Simulation summary

At the AM05 level, CsPbGeO3F (P-6m2) (remark: doubtful: it includes the strain energy of another functional's geometry) shows a formation energy from the elements of -1.5 eV/atom.
According to r2SCAN+D3(BJ), C2H6N4O2 (P21/c) has a formation energy from the elements of -0.4 eV/atom.
At the MS-B86bl level, Ta2VSiC4 (P3m1) (remark: doubtful: it includes the strain energy of another functional's geometry) shows a formation energy from the elements of 0.1 eV/atom.
At the PBEsol level, TiMoGe4 (F222) shows a formation energy from the elements of -0.3 eV/atom.
At the SevenNet-0 (machine-learned potential) level, MoAl8 (I4/mmm) (remark: doubtful: it relaxed to a cell whose proportions differ from the given one's by over 8%) shows a formation energy from the elements of -0.2 eV/atom.
At the HSE06 level, In7AlSb8 (Amm2) shows a formation energy from the elements of -0.2 eV/atom.
According to PBEsol, Mg2Nb2O7 (C2/m) has a formation energy from the elements of -2.8 eV/atom.
According to PBEsol, Li3NbSeTe3 (R3m) has a formation energy from the elements of -0.7 eV/atom.
At the r2SCAN+rVV10+SOC level, Hf4ZrS5Se5 (P3m1) (remark: doubtful: it includes the strain energy of another functional's geometry) shows a formation energy from the elements of -1.7 eV/atom.
At the RPA@r2SCAN level, Ti4GaC2S (P-6m2) shows a formation energy from the elements of -1.1 eV/atom.
At the r2SCAN+SOC level, Ca5Mg (C2/m) shows a formation energy from the elements of 0.0 eV/atom.
At the r2SCAN level, MgBeCd4S6 (Cm) shows a formation energy from the elements of -1.0 eV/atom.
According to SevenNet-0 (machine-learned potential), ZrSi2-type HfGe2 has a formation energy from the elements of -0.5 eV/atom.
According to OFR2, Nb2Ru3 (I4/mmm) (remark: doubtful: it includes the strain energy of another functional's geometry) has a formation energy from the elements of -0.1 eV/atom.
At the PBEsol level, Li2BeSiTe4 (P1) shows a formation energy from the elements of -0.4 eV/atom.
According to PBEsol, W3TaS6Se2 (P3m1) (remark: doubtful: it includes the strain energy of another functional's geometry) has a formation energy from the elements of -0.9 eV/atom.
According to mBEEF, La2Fe4RhB4 (Fmmm) (remark: doubtful: it includes the strain energy of another functional's geometry) has a formation energy from the elements of -0.3 eV/atom.
At the MACE-MPA-0 (machine-learned potential) level, Hf2ZrO (Cc) shows a formation energy from the elements of -1.4 eV/atom.
At the rVV10 level, MoMnCoZn (F-43m) (remark: doubtful: it includes the strain energy of another functional's geometry) shows a formation energy from the elements of 0.1 eV/atom.
At the HSE06 level, LiScBi2O6 (R3) shows a formation energy from the elements of -1.8 eV/atom.
According to r2SCAN+rVV10, Rh2Co3PtAl2 (Pmmm) (remark: doubtful: it includes the strain energy of another functional's geometry) has a formation energy from the elements of -0.4 eV/atom.
At the PET-OMat-S (machine-learned potential) level, TaCo3 (I4/mmm) shows a formation energy from the elements of -0.2 eV/atom.
According to MACE-MPA-0 (machine-learned potential), TaMo3S5Te3 (Pm) (remark: doubtful: it includes the strain energy of another functional's geometry) has a formation energy from the elements of -0.6 eV/atom.
According to PBEsol, Rb2CaMgSb2 (P-4m2) has a formation energy from the elements of -0.7 eV/atom.
According to HSE06, LaCuZnGe2 (I-4m2) has a formation energy from the elements of -0.6 eV/atom.
At the LDA level, Co2Cu (P-3m1) (remark: doubtful: it includes the strain energy of another functional's geometry) shows a formation energy from the elements of 0.1 eV/atom.
At the HSE06 level, SrMg2Cd6 (Immm) shows a formation energy from the elements of -0.1 eV/atom.
At the r2SCAN level, CuAgZnSiSe2Te2 (C2) shows a formation energy from the elements of -0.3 eV/atom.
Experiment gives SnNi3 (P63/mmc) a formation enthalpy of -93.8 kJ/mol, or -0.243 eV per atom. At the PBEsol level, SnNi3 (I4/mmm) shows a formation energy from the elements of -0.2 eV/atom.
At the r2SCAN+rVV10 level, PdAuAl2 (P-3m1) (remark: doubtful: it includes the strain energy of another functional's geometry) shows a formation energy from the elements of -0.5 eV/atom.
According to HSE06, Y3Pd2Mg (P4/mmm) (remark: doubtful: it includes the strain energy of another functional's geometry) has a formation energy from the elements of -0.7 eV/atom.
According to optPBE-vdW, InSb4Se7 (P-3m1) has a formation energy from the elements of -0.3 eV/atom.